## zinc monoxide
vdW-DF3-opt2 results
remark: without LO-TO splitting
ω_max(Γ): 525 cm⁻¹
measured: highest zone-centre phonon 552 cm⁻¹ (the silent B1 mode, at 10 K, by inelastic neutron scattering, on a single crystal)

## KYTe2O6 (space group Pnma, #62)
vdW-DF2 results
theoretical lowest direct bandgap: 3.09 eV

## dimagnesium plumbide (space group Fm-3m, #225)
PET-OMat (a learned potential that was trained on PBE), at its own relaxed structure and not DFT's results
enthalpy of formation: 0.0 eV atom⁻¹
measured: formation enthalpy -52.72 kJ/mol (antifluorite, 300 K)

## AuLa (space group Pnma, #62)
revPBE results
a: 7.701 angstrom
cell length b: 4.942 angstrom
lattice constant c: 6.008 angstrom
measured: a = 7.605 Å (single crystal, 295 K, single-crystal X-ray diffraction, on the paper's own axes)